Calculated properties

TiPtSi2 (space group Pmn21)
functional: DFT (PBE)
length of lattice vector a: 4.047 Å
length of lattice vector b: 5.672 Å
c-axis length: 5.114 Å
volumetric mass density: 8.463 g/cm³
average nearest-neighbor distance: 2.566 Å
shortest interatomic distance: 2.542 Å

Ge3Si (space group P3m1)
functional: DFT (r2SCAN)
length of lattice vector a: 3.948 Å
c-axis length: 19.58 Å

monoclinic SnGe₃SSe₃ (space group Pm)
functional: rVV10
length of lattice vector a: 4.479 Å
length of lattice vector b: 3.974 Å
c-axis length: 11.31 Å
volumetric mass density: 4.994 g/cm³
average nearest-neighbor distance: 2.591 Å
mean interatomic distance between sulfur and its 3 nearest neighbouring atoms: 2.620 Å

orthorhombic NiCu₂ (space group Fmmm)
functional: DFT (PBEsol)
length of lattice vector a: 3.531 Å
length of lattice vector b: 3.531 Å
c-axis length: 10.61 Å
volumetric mass density: 9.326 g/cm³
average nearest-neighbor distance: 2.482 Å
mean interatomic distance between copper and its 12 nearest neighbouring atoms: 2.504 Å

monoclinic In₄Ga₂P₃As₃ (space group Cm)
functional: DFT (PBE)
length of lattice vector a: 21.81 Å
length of lattice vector b: 4.190 Å
c-axis length: 7.255 Å
volumetric mass density: 4.866 g/cm³
average nearest-neighbor distance: 2.510 Å
lattice parameter β (conventional cell): 109.4 degrees

trigonal In₂GaSbAs₂ (space group P3m1), Al-for-Ga substitution (AlGa), substituted fraction x = 1/4
functional: DFT (PBE)
length of lattice vector a: 4.378 Å
c-axis length: 10.71 Å
average of the 4 shortest interatomic distances from the doping site: 2.635 Å
volume change per atom: -0.026 %

orthorhombic ordered TaAs₀.₅P₀.₅ (space group Imm2)
functional: DFT (PBEsol)
length of lattice vector a: 3.352 Å
length of lattice vector b: 3.393 Å
c-axis length: 11.46 Å
volumetric mass density: 11.92 g/cm³
average nearest-neighbor distance: 2.538 Å
shortest interatomic distance: 2.510 Å

CdCl2 (space group R-3m)
functional: r2SCAN+D3(BJ)
length of lattice vector a: 3.840 Å
c-axis length: 17.50 Å
measured: a = 3.854, c = 17.46 Å (hexagonal)

NbO (space group Pm-3m)
functional: DFT (PBEsol)
length of lattice vector a: 4.191 Å
volumetric mass density: 7.369 g/cm³
average nearest-neighbor distance: 2.096 Å
shortest interatomic distance: 2.096 Å
measured: a = 4.203 Å, density 7.3 g/cm³ (X-ray)

trigonal TaMoS₂Se₂ (space group P3m1), P-for-S substitution (PS) (next to 3 Ta), substituted fraction x = 1/8
functional: PBE+D3(BJ)
length of lattice vector a: 3.293 Å
c-axis length: 12.33 Å
average of the 3 shortest interatomic distances from the doping site: 2.437 Å
volume change per atom: -0.037 %

trigonal ordered GaTe₀.₇₅Se₀.₂₅ (space group P3m1), biaxially strained by +2.25% in the (0001) plane
functional: PBE+D3(BJ)
length of lattice vector a: 4.097 Å
c-axis length: 16.23 Å

trigonal Se (space group P3₁21), Br on a lattice site (BrSe), substituted fraction x = 1/27
functional: PBE+D3(BJ)
length of lattice vector a: 4.045 Å
c-axis length: 5.208 Å
average of the 2 shortest interatomic distances from the doping site: 2.693 Å
volume change per atom: 0.489 %

orthorhombic Ta₂NbGe₆ (space group C222), As-for-Ge substitution (AsGe) (next to 5 Ge, 3 Nb and 2 Ta), substituted fraction x = 1/24
functional: DFT (PBE)
length of lattice vector a: 5.005 Å
length of lattice vector b: 8.674 Å
c-axis length: 6.805 Å
average of the 10 shortest interatomic distances from the doping site: 2.817 Å
volume change per atom: 0.105 %

hexagonal ReFe₃ (space group P6₃/mmc)
functional: DFT (PBE)
length of lattice vector a: 5.083 Å
c-axis length: 4.048 Å

Li2Cu2SeTe (space group P4mm)
functional: DFT (r2SCAN)
length of lattice vector a: 4.025 Å
c-axis length: 6.467 Å

hexagonal WO₃ (space group P6/mmm), Ta-for-W substitution (TaW), x_Ta = 11.1%
functional: DFT (PBE)
length of lattice vector a: 7.490 Å
c-axis length: 3.850 Å
average of the 6 shortest interatomic distances from the doping site: 1.976 Å
volume change per atom: 1.027 %

monoclinic ordered Hf₀.₂₅Ti₀.₇₅O₂ (space group P2)
functional: DFT (PBE)
length of lattice vector a: 4.671 Å
length of lattice vector b: 5.630 Å
c-axis length: 5.009 Å

trigonal YPdAl (space group P31m), Zn-for-Pd substitution (ZnPd) (9-fold site), substituted fraction x = 1/9
functional: DFT (PBEsol)
length of lattice vector a: 7.012 Å
c-axis length: 4.093 Å
average of the 9 shortest interatomic distances from the doping site: 2.892 Å
volume change per atom: 0.148 %

NbMo2 (space group P-3m1)
functional: DFT (PBE)
length of lattice vector a: 4.519 Å
c-axis length: 2.793 Å
volumetric mass density: 9.575 g/cm³
average nearest-neighbor distance: 2.765 Å
shortest interatomic distance: 2.760 Å

LuZrAu4 (space group C2/m)
functional: DFT (PBE)
length of lattice vector a: 9.598 Å
length of lattice vector b: 3.657 Å
c-axis length: 7.248 Å
volumetric mass density: 14.85 g/cm³
average nearest-neighbor distance: 2.936 Å
lattice parameter β (conventional cell): 112.1 degrees

L21 FeCo₂Si
functional: DFT (PBEsol)
length of lattice vector a: 5.545 Å
measured: a = 5.64 Å (L2_1 Heusler, powder X-ray diffraction)

BaClBr (space group P4/nmm)
functional: DFT (PBE)
length of lattice vector a: 4.931 Å
c-axis length: 8.219 Å

GaAlSb2 (space group P-4m2)
functional: DFT-LDA
length of lattice vector a: 4.310 Å
c-axis length: 6.096 Å

orthorhombic ordered Ge₀.₁₂₅Si₀.₈₇₅ (space group Amm2), As-for-Ge substitution (AsGe), substituted fraction x = 1/4
functional: DFT (PBEsol)
length of lattice vector a: 3.868 Å
length of lattice vector b: 7.724 Å
c-axis length: 10.91 Å
average of the 4 shortest interatomic distances from the doping site: 2.425 Å
volume change per atom: -0.356 %